At the DFT (r2SCAN) level, Y4Ti3WSi4 (P-42m) (no spin) shows a volume of 20 Å³/atom.
According to DFT (r2SCAN), FeAl2Te4 (I-4) has a volume of 31 Å³/atom.
According to r2SCAN+rVV10, chalcopyrite MgSnAs2 (I-42d) has a volume of 27 Å³/atom.
According to DFT-PBE, orthorhombic La2AlGe (Pmmn) has a volume of 28 Å³/atom.
In the lab, CdAl2Se4 (I-4) shows a volume of 25.20 Å³/atom (diffraction). At the DFT (r2SCAN) level, CdAl2Se4 (Fd-3m) shows a volume of 23 Å³/atom.
At the DFT (r2SCAN) level, orthorhombic TaNbMo (Fmm2) shows a volume of 17 Å³/atom.
At the DFT (r2SCAN) level, orthorhombic V4B8H (Fmm2) (no spin) shows a volume of 7 Å³/atom.
According to DFT (r2SCAN), cubic EuCu (Pm-3m) has a volume of 23 Å³/atom.